Calculated properties

formula, space group, case, method, remark, result, lab value
In2OY5, Pnma, -, r2SCAN+rVV10, -, atomic volume 25.1 Å^3/atom, -
(100) MgO6Sr2W surface, I4/m, -, r2SCAN+rVV10, about 0.6 eV less on a face of like energy, electron affinity (semilocal DFT) 3.15 eV; ionisation potential from a semi-local functional 6.60 eV, -
BaO17V10, C2/c, -, r2SCAN+U, the magnetic order is undecided, largest atom-resolved magnetic moment 1.48 Bohr magnetons; saturation magnetic polarisation J_s 0.38 T; FM stabilisation energy against the most favourable competing order -19 meV per magnetic atom, -
CdAsP, P43212, (001) surface, r²SCAN, "on (001), C next to Cd, H to P", DFT-r2SCAN energy of side-by-side CH4 dissociation products 1.21 eV, -
SmFeCo, Imma, -, r²SCAN, -, particle elongation (Gibbs–Wulff construction) 1.008; flatness of the equilibrium crystal shape 1.03; Wulff-averaged surface energy 1.36 J/m2; sphericity Ψ of the equilibrium particle shape 0.97, -
Ta, Pm-3m, nonmagnetic calculation, r²SCAN, -, atomic volume 18.2 Å^3/atom, "Ta (P-421m): volume = 18.44 Å³/atom (295 K, diffraction)"
Zr5Si3N, P63/mcm, (0001) surface, r²SCAN, -, surface energy 2.00 J/m2, -
C3Nb2V2, C2/m, -, r²SCAN, -, ρ_calc 6.73 g/cm³; formation energy ΔE_cp relative to the most competing phases 6 meV per atom; cohesive energy (E_coh) 7.09 eV atom⁻¹; density of states at the Fermi level 0.50 per eV per atom, -
Hg2SnSe4, I-4, (110) surface, r2SCAN+rVV10, -, surface energy 0.47 J/m2, -
HfO4Sn, Cmmm, start: r²SCAN, G0W0 from r2SCAN, -, smallest direct quasiparticle gap from G0W0 on top of r2SCAN 4.65 eV; lowest direct bandgap relative to the fundamental bandgap (one-shot GW from r2SCAN) 0.00 eV, -
NbPd6Ag, P4/mmm, (111) surface, r²SCAN, -, work function φ 4.68 eV, -
CuGeInS4, I-4, -, HSE06+D3, -, magnetic moment per atom 0.00 Bohr magnetons per atom, -
PbNbSe2, P63/mmc, -, r2SCAN+rVV10, -, magnetic moment per atom 0.00 Bohr magnetons per atom, -
Ag11Ba3, Immm, -, r²SCAN, -, computed E_gap 0.00 eV, -
CoCuZr4, P4/mcc, -, r²SCAN, -, E_form -0.14 eV atom⁻¹, -
N3TaZr, Pnma, start: HSE06, GW (G0W0 from HSE06), -, computed E_gap 0.55 eV, -